{"formula": "GaAlBi2", "sg": "Cm", "xc": "PBEsol", "volume per atom [A^3/atom]": 31.9}
{"formula": "orthorhombic Mg3PdAu5Zn3", "sg": "Imm2", "case": "+1.5% uniaxial strain along [100]", "xc": "r²SCAN", "volume per atom [A^3/atom]": 16.2}
{"formula": "CuSiP2", "sg": "Ima2", "xc": "SG4", "volume per atom [A^3/atom]": 17.3}
{"formula": "tetragonal La2Sb", "sg": "I4/mmm", "case": "+2.4% biaxial strain in the (001) plane", "xc": "PBEsol", "volume per atom [A^3/atom]": 32.4, "expt.": "unstrained La2Sb (I4/mmm): volume 32.32 Å³/atom (diffraction)"}
{"formula": "tetragonal Pd4Cu", "sg": "I4/m", "xc": "r²SCAN", "volume per atom [A^3/atom]": 14.4}
{"formula": "monoclinic BeSe2", "sg": "C2/m", "case": "at 2 GPa", "xc": "PET-MAD-S 1.6 (machine-learned potential)", "remark": "doubtful", "volume per atom [A^3/atom]": 18.5}
{"formula": "Al4AsSb3", "sg": "Fmm2", "xc": "PET-OMat-S+D3(BJ) (machine-learned potential)", "volume per atom [A^3/atom]": 27.4}
{"formula": "InBi", "sg": "P4/nmm", "case": "+3% biaxial strain in the (100) plane", "xc": "r²SCAN", "volume per atom [A^3/atom]": 32.5, "expt.": "unstrained InBi (P4/nmm): volume 29.88 Å³/atom (diffraction)"}
{"formula": "tetragonal AgLiCdSiSe4", "sg": "I-4", "xc": "r²SCAN", "volume per atom [A^3/atom]": 24.7}
{"formula": "TiNbAlC", "sg": "P-3m1", "case": "P-3m1 order with 0% unlike pairs", "xc": "r²SCAN", "volume per atom [A^3/atom]": 14.2}
{"formula": "CaMnAsH", "sg": "P4/nmm", "case": "at 10 GPa", "xc": "PET-OMat-S (machine-learned potential)", "volume per atom [A^3/atom]": 13.5}
{"formula": "Ca5P8", "sg": "C2/m", "case": "+2% biaxial strain in the (001) plane", "xc": "HSE06", "volume per atom [A^3/atom]": 23.2}